Simulation summary

Q: What does HSE give for Li2MgCdSb2 (space group P-4m2)?
A: The theoretical smallest direct gap is 1.592 eV and the hole conductivity effective mass (directional harmonic mean) is 0.208 m_e.

Q: What does MS0 give for HgZnSe2 (space group R3m) (remark: doubtful: the gap is so narrow that the bands may be crossed or inverted)?
A: The theoretical electronic band gap is 0.04 eV.

Q: What does PBEsol+DMFT give for MnPd4Au (space group P-1)?
A: The long-time d-shell moment in the paramagnet (maximum over sites) is 4.089 Bohr magnetons and the largest instantaneous d-electron local moment is 4.167 Bohr magnetons.

Task: estimate the MACE-MPA-0 (machine-learned potential) result for AgPSe2 (space group R-3m) (remark: without LO-TO splitting).
Answer: ω_max(Γ) 291 cm^-1

Q: What does HSE give for Ag3VSSe3 (space group R3m)?
A: The bulk modulus B is 20 GPa.

Q: What does evGW@r²SCAN give for Ga2TeSe (space group P-6m2)?
A: The theoretical electronic band gap is 1.51 eV.
When GaTe0.5Se0.5 (alloy, monoclinic, C2/m) is measured, the band gap is 1.8 eV (nanostructure, photoluminescence).

Task: estimate the PET-OMAD-S (machine-learned potential) result for HfPt7 (space group Fm-3m).
Answer: Hill shear modulus 79.57 GPa, isotropic Young's modulus in the Voigt–Reuss–Hill (VRH) scheme 215.9 GPa, elastic tensor component C11 321.6 GPa, elastic tensor component C12 216.2 GPa, elastic tensor component C44 104.9 GPa and Voigt-Reuss-Hill Poisson ratio ν_VRH 0.357

Q: What does vdW-DF-cx give for AgBiTe2 (silver bismuth telluride) (space group R-3m) (P-3m1 starting geometry)?
A: The cell volume per atom is 28.6 A^3/atom.
As measured, AgBiTe2 (P-3m1) has a volume of 29.89 Å³/atom (diffraction).

Q: What does BEEF-vdW give for WNb5Al2 (space group P-4m2) (remark: doubtful: it includes the strain energy of another functional's geometry)?
A: The formation enthalpy is -0.16 eV/atom.

Q: What does HSE give for MgMnCoPt (space group F-43m)?
A: The mean density of states in a window of roughly ±0.2 eV centred on E_F is 0.431 states/eV per atom, the DOS spin polarization near E_F is -33.87 %, the Hill shear modulus is 39.32 GPa, the isotropic Young's modulus in the Voigt–Reuss–Hill (VRH) scheme is 103.8 GPa, the elastic tensor component C11 is 121.3 GPa and the elastic tensor component C12 is 83.60 GPa.

Q: What does BEEF-vdW give for TaRuCo2 (space group P4/mmm) (remark: without LO-TO splitting)?
A: The ω_max(Γ) is 236 cm^-1.

Task: estimate the HSE result for Ti6NiBi2 (space group P-62m).
Answer: cell volume per atom 18.0 A^3/atom

Q: What does r²SCAN give for Co2Au6Ni (space group Fmmm)?
A: The cell volume per atom is 15.6 A^3/atom.

Task: estimate the GGA-PBEsol result for Co3Mo3Pt2 (space group Pmm2).
Answer: ρ 13.32 g/cc, nearest-neighbor distance averaged over all atoms 2.609 Å, unit-cell parameter a 4.225 Å, b-axis length 5.418 Å, lattice parameter c 4.657 Å and ⟨d_NN⟩ (Mo site, 12-fold coordination) 2.666 Å

Q: What does r²SCAN give for Ga6AlInAs7Sb (space group Cm) (-1.5% strain along [001], no Poisson relaxation)?
A: The hole conductivity effective mass (directional harmonic mean) is 0.159 m_e, the energy relative to the unstrained structure is 2.376 meV atom⁻¹ and the uniaxial stress σ (positive in tension) is -1.995 GPa.

Q: What does PET-OMat-S (machine-learned potential) give for AgCrRh2 (space group P4/mmm) (fixed MgCrRh2 cell)?
A: The bulk modulus B is 190 GPa.

Q: What does r²SCAN give for AuTlI4 (space group C2/m) (at a pressure of 2 GPa)?
A: The unit-cell parameter a is 7.901 Å, the b-axis length is 13.69 Å, the lattice parameter c is 4.292 Å, the ρ is 6.833 g/cc, the nearest-neighbor distance averaged over all atoms is 2.789 Å and the shortest I–X distance (X in the first shell) is 2.649 Å.

Task: estimate the HSE12s result for an ultrathin sheet of GeSeTe (+0.5% in-plane biaxial strain).
Answer: mean density of states in a window of roughly ±0.2 eV centred on E_F 0.338 states/eV per atom, energy relative to the unstrained structure 0.009 meV atom⁻¹ and mean in-plane stress (σ_xx + σ_yy)/2 (negative in compression) 0.135 N/m

Q: What does WC give for ThCr2Si2-type BaRh2As2 (under uniaxial strain of -1% in the [001] direction)?
A: The theoretical electronic band gap is 0.00 eV.

Q: What does r²SCAN give for Y5S6 (space group C2/m) (+1.12% shear strain between [010] and [001])?
A: The nearest-neighbor distance averaged over all atoms is 2.737 Å, the shortest Y–X distance (X in the first shell) is 2.727 Å and the longest Y–X distance (X = first-shell neighbor) is 2.777 Å.

Task: estimate the r²SCAN result for BaCeGe2 (space group Cmcm).
Answer: theoretical electronic band gap 0.00 eV

Task: estimate the GGA-PBEsol result for Ba2ZrHfO6 (space group P4/mmm).
Answer: theoretical smallest direct gap 3.454 eV

Q: What does r²SCAN give for AgNi2IO6 (space group R3) (+1% biaxial strain parallel to (0001)) (remark: not the ground state)?
A: The highest spin magnetic moment among all atomic sites is 1.699 Bohr magnetons, the energy relative to the unstrained structure is 1.910 meV atom⁻¹ and the mean in-plane normal stress in the tension-positive convention is 2.643 GPa.

Q: What does WC give for CaMgGa2Al (space group I-4m2)?
A: The theoretical electronic band gap is 0.00 eV.